Computed values

SevenNet-l3i5 (machine-learned potential) run on rock-salt scandium phosphide, neutral O interstitial, supercell of 32 atoms, under phosphorus-rich conditions finished: defect formation enthalpy ΔHf = -2.07 eV
GGA-PBE run on K4NaCl5 in C2/m finished: lattice parameter a = 14.61 angstrom, b = 4.391 angstrom, c = 10.80 angstrom, theoretical density = 1.964 g/cm³, average nearest-neighbor distance = 3.051 angstrom, β angle of the conventional unit cell = 119.5 degrees
GGA-PBE run on CoHfSi in F-43m, (110) slab, slab thickness = 6.1 Å finished: average nearest-neighbor distance = 2.366 angstrom, film thickness measured between the outermost atomic centers = 4.087 angstrom, min. internuclear distance = 2.336 angstrom
WC run on AlGa2InO6 in R3, neutral Ga vacancy defect (site 1 of 2), periodic cell with 40 atoms finished: total magnetization of the cell = 3 Bohr magnetons, largest single-site spin moment (m_max) = 0.365 Bohr magnetons
PET-MAD-S 1.6 (machine-learned potential) run on MoS3SeTi in P3m1, neutral H interstitial, 24-atom simulation cell, with respect to the elemental phases (remark: doubtful: it includes the strain energy of another functional's geometry) finished: defect formation enthalpy ΔHf = 0.09 eV
GGA-PBE run on HfTiGe2Si2 in C2, (100) surface, 4.4 Å film (remark: doubtful: it includes the strain energy of another functional's geometry) finished: E_surf = 1.28 J m⁻²
LDA run on CuPSiZr in P4/nmm, neutral P vacancy defect, periodic cell with 32 atoms finished: mean density of states in a window of roughly ±0.4 eV centred on EF = 0.214 states/eV per atom
rev-vdW-DF2 run on CdI2-type iron(II) bromide, ultrathin sheet, 2-layer-thick film finished: workfunction = 5.42 eV
PBE+D3(BJ) run on In2Ga2Se3Te in P3m1 (remark: doubtful) finished: polycrystalline shear modulus in the Voigt-Reuss-Hill approximation = 12.89 GPa, E_Hill = 33.42 GPa, elastic stiffness c11 = 58.85 GPa, elastic stiffness c12 = 29.48 GPa, elastic stiffness c13 = 11.00 GPa, elastic stiffness c33 = 38.39 GPa
GGA-PBE run on 4H-zinc sulfide in P63mc, (11-20) slab, slab thickness = 3.8 Å finished: E_surf = 0.30 J m⁻²
LDA run on A15 IrMo3, Au-for-Ir substitution, 1 of 8 replaced finished: mean density of states in a window of roughly ±0.4 eV centred on EF = 1.053 states/eV per atom
GGA-PBE run on RuNi2Si6 in Immm, (110) surface, 12.7 Å film finished: mean density of states in a window of roughly ±0.2 eV centred on EF = 0.290 states/eV per atom
PW91 run on MoNi3 in Pmmn, (100) slab, slab thickness = 6.4 Å finished: E_surf = 2.44 J m⁻²
LDA run on BiGeSbSe4 in R3m, neutral Se vacancy defect (next to 3 Sb), 28-atom simulation cell, with respect to the elemental phases finished: defect formation enthalpy ΔHf = 1.61 eV
rev-vdW-DF2 run on Pt8Ti in I4/mmm, (001) slab, slab thickness = 7.9 Å (remark: doubtful: it includes the strain energy of another functional's geometry) finished: E_surf = 2.54 J m⁻²
GGA-PBE run on vacancy-ordered double perovskite Rb2PtCl6 in Fm-3m finished: formation energy per atom = -1.29 eV atom⁻¹; vs experimental value: formation enthalpy -1245.6 kJ/mol (298 K)
PBE+D3 run on Al7Cu in C2/m, Si-for-Al substitution (site 1 of 4), 1 of 21 replaced (remark: doubtful: it includes the strain energy of another functional's geometry) finished: substitution energy = 0.23 eV
GGA-PBEsol run on Mo2W5 in C2/m, (110) slab, slab thickness = 8.6 Å finished: average nearest-neighbor distance = 2.608 angstrom, film thickness measured between the outermost atomic centers = 7.619 angstrom, min. internuclear distance = 2.503 angstrom
r²SCAN run on GeSi5Sn2 in Amm2, neutral Sn on the Ge site, periodic cell with 32 atoms finished: average outward movement of the atoms coordinating the defect site = 0.133 angstrom, largest host-atom relaxation distance = 0.141 angstrom
rev-vdW-DF2 run on Mo2Se3Te in P3m1, neutral Mo-on-Se antisite (site 1 of 3), 24-atom cell, from the pure elements finished: defect formation enthalpy ΔHf = 5.07 eV
GGA-PBE run on Si3GeSn2 in P3m1 (remark: doubtful) finished: mean density of states in a window of roughly ±0.2 eV centred on EF = 0.065 states/eV per atom
GGA-PBE run on CN2Ti3 in P-3m1, (10-10) slab, slab thickness = 10.5 Å finished: mean density of states in a window of roughly ±0.2 eV centred on EF = 0.405 states/eV per atom
SevenNet-l3i5 (machine-learned potential) run on CdMg3O4 in Pm-3m finished: incompressibility = 157 GPa
GGA-PBE run on LiInSe2 in Pna21 finished: lattice parameter a = 7.326 angstrom, b = 8.556 angstrom, c = 6.924 angstrom; vs experimental value: a = 7.204, b = 8.428, c = 6.805 Å (powder XRD, on the paper's own axes)